DFT results

CaMgS2 (calcium magnesium sulfide) [P4/mmm, #123] by DFT-PBEsol => transverse elastic wave velocity in the polycrystal 4.146 km s⁻¹, Debye temperature from elastic constants 502.6 K
Ga2AlN3 [P3m1] by PBEsol on HSE06 bands + spin-orbit coupling => hole drift mobility μ_p (⊥ c, T = 300 K) 80.37 cm² V⁻¹ s⁻¹, hole mobility along the c axis at room temperature 15.09 cm² V⁻¹ s⁻¹, average μ_h in the strain plane at room temperature 80.37 cm² V⁻¹ s⁻¹, hole mobility perpendicular to the strained plane at room temperature 15.09 cm² V⁻¹ s⁻¹
carborundum [P3m1, #156], -0.75% biaxial strain in the (0001) plane by DFT-PBEsol => B_0 217 GPa; vs observed: unstrained SiC (3C zinc blende, F-43m): bulk modulus = 237 GPa (powder XRD in diamond anvil cell)
antifluorite dilithium selenide [Fm-3m, #225], at 3 GPa by PW91 => harmonic average of the effective mass of holes over crystal directions 0.564 m_0
2H-silver gallate by DFT-PBEsol (remark: doubtful) => harmonic average of the effective mass of holes over crystal directions 1.389 m_0
TaNbB2 (tantalum niobium boride) [P-6m2, #187] by DFT-r2SCAN => formation energy -0.2 eV/atom
CuAu-ordered Ga2PAs [P-4m2, #115] by DFT-PBEsol => isotropic shear modulus μ (Hill approximation) 47.78 GPa, aggregate Young's modulus Y (VRH) 118.9 GPa, C11 149.9 GPa, C12 27.45 GPa, C13 55.07 GPa
InAlPAs [P3m1, #156], +1.2% biaxial strain in the (0001) plane by PET-MAD-S 1.6 (machine-learned potential) => average volume per atom 25 A^3/atom